Task: estimate the r²SCAN+D3(BJ) result for ZrSnPtSe3Te3 (Cm) (+0.8% biaxial strain in the (100) plane).
Answer: mean atomic volume 27 Å³/atom

Q: What does PBEsol give for UCu5 (F-43m)?
A: The mean atomic volume is 14 Å³/atom.

Q: What does r2SCAN give for Ti2VPtN (P4/mmm) (-1% biaxial strain in the (110) plane)?
A: The mean atomic volume is 13 Å³/atom.

Task: estimate the r²SCAN+rVV10 result for La3S4 (R-3m).
Answer: mean atomic volume 28 Å³/atom
In experiments on La3S4 (I-43d), the volume is 23.76 Å³/atom (diffraction).

Q: What does r2SCAN give for Cu3AlS4 (I-42m)?
A: The mean atomic volume is 18 Å³/atom.

Q: What does r²SCAN+D3(BJ) give for Kr (P63/mmc)?
A: The mean atomic volume is 46 Å³/atom.

Task: estimate the CHGNet 0.3.0 (machine-learned potential) result for NdNiO2 (P4/mmm).
Answer: mean atomic volume 13 Å³/atom
As measured, it has a volume of 12.61 Å³/atom (diffraction).

Q: What does CHGNet 0.3.0 (machine-learned potential) give for Ti4CrN4 (I4/m) (+1.2% biaxial strain in the (001) plane)?
A: The mean atomic volume is 10 Å³/atom.